First-principles data

DFT (PBEsol) gives Hf5NbN6 [C2/m] (-2% uniaxial strain along [100]) a unit-cell edge length a of 9.798 angstrom, a cell parameter along the b axis of 4.485 angstrom, a unit-cell parameter c of 6.387 angstrom, a mass density of 13.35 g/cm3, a nearest-neighbor distance averaged over all atoms of 2.204 angstrom and a d_min(N–first shell) of 2.189 angstrom.

r2SCAN meta-GGA gives KHgCO3F [P-6m2] a formation enthalpy of -1.6 eV per atom.

DFT (PBEsol) predicts that ordered Ba0.5Ca0.5TiO3 [Fm-3m] has a calculated Eg of 1.8 eV.

DFT (PBE) gives Cs2NaI3 [P-3m1] an effective mass of electrons of 0.32 m₀.

HSEsol gives K2BaSi4 [Ima2] (-0.75% isotropic strain within the (001) plane) a calculated Eg of 1.7 eV.

DFT-LDA gives SnHfS2Se2 [P2/m] a lowest optical phonon frequency at Γ (imaginary shown as negative) of 42.29 1/cm.

DFT (PBE) gives TaNb2N3 [Cm] (-2.4% isotropic strain within the (001) plane) an average DOS within approximately ±0.2 eV of the Fermi level of 0.089 states/eV per atom.

rigid-ion Morse (force field) gives Mg4Zn3O7 [R3m] (-0.5% isotropic strain within the (0001) plane) a strain energy per atom of 0.538 meV/atom and a mean in-plane stress σ∥ (positive = tensile) of -1.870 GPa.

PW91 gives LiTaO3 [R-3c] (-2.25% uniaxial strain along [1-100]) a strain energy per atom of 4.070 meV/atom and a uniaxial normal stress (compression negative) of -5.412 GPa.

DFT (PBEsol) gives AlVS4 [I-4] (in the AlVSe4 lattice) an effective mass of electrons of 0.77 m₀.

GW (G0W0@PBE) gives ordered BaZr0.5Ti0.5O3 [Fm-3m] a calculated Eg of 3.7 eV. Measurements on BaZr0.5Ti0.5O3 (alloy, Pm-3m) find a band gap of 3.3 eV (diffuse reflectance).

rSCAN predicts that a sheet of GeSb2Te4 (+4% uniaxial strain along a shortest lattice vector) has a calculated Eg of 0.2 eV.

r2SCAN meta-GGA gives Y2RhZn [P4/mmm] ((001) in-plane biaxial strain of +3%, no out-of-plane cell relaxation) an average DOS within approximately ±0.2 eV of the Fermi level of 0.703 states/eV per atom.

MACE-MPA-0 (machine-learned potential) gives Ru2CoNiSi8 [R3m] a bulk elastic modulus of 166 GPa.

PET-MAD-S 1.6 (machine-learned potential) gives delta′-Ti2N (-0.8% isotropic strain within the (001) plane) a strain energy per atom of 2.064 meV/atom and a mean in-plane stress σ∥ (positive = tensile) of -3.342 GPa.

DFT (PBEsol) predicts that ordered Si0.5Ge0.5 [Cc] has a volume per atom of 21 Å3/atom.

DFT (PBE) predicts that CdPb6Se2Te5 [R3m] has a mass density of 5.880 g/cm3, a nearest-neighbor distance averaged over all atoms of 3.001 angstrom, a unit-cell edge length a of 4.598 angstrom, a unit-cell parameter c of 99.53 angstrom and an average of the 4 shortest interatomic distances from the Pb site of 3.130 angstrom.

DFT (PBE) gives Dy3Co6Ga2 [Im-3m] a volume per atom of 16 Å3/atom.

DFT (PBEsol) gives CaAu2Cd [Fm-3m] an average DOS within approximately ±0.2 eV of the Fermi level of 0.378 states/eV per atom, an average vF of 9.423 10⁵ m/s, a Voigt–Reuss–Hill shear modulus of 19.26 GPa, an E_Hill of 53.41 GPa, an elastic stiffness constant C11 of 91.14 GPa and an elastic stiffness constant C12 of 72.01 GPa.

DFT (PBEsol) gives TaCrN2 [P4/mmm] (+4.5% isotropic strain within the (001) plane) a unit-cell edge length a of 3.164 angstrom, a unit-cell parameter c of 4.162 angstrom, a mass density of 10.40 g/cm3, a nearest-neighbor distance averaged over all atoms of 2.081 angstrom, a d_min(N–first shell) of 2.081 angstrom and a first-shell N bond distance (max.) of 2.237 angstrom.

GFN1-xTB (tight binding) gives a 2D form of SnPt3S2Se6 (-0.8% uniaxial strain along the shortest lattice vector) a strain energy per atom of 0.404 meV/atom and a uniaxial membrane stress (negative in compression) of -0.410 N/m.

DFT (PBE) predicts that ScAl3O6 [P-3m1] has a formation enthalpy of -3.1 eV per atom.

DFT-LDA gives In2AlPAs2 [I-4m2] an elastic stiffness constant C13 of 52.64 GPa, an elastic stiffness constant C33 of 97.28 GPa, an elastic stiffness constant C44 of 45.20 GPa, a Poisson's ratio (Voigt–Reuss–Hill average) of 0.283, a Vickers hardness predicted by an empirical model of 5.210 GPa and a longitudinal wave velocity of the polycrystalline aggregate of 4.835 km/s.

rev-vdW-DF2 predicts that ordered GeS0.125Se0.5Te0.375 [Pm] has a formation enthalpy of -0.2 eV per atom.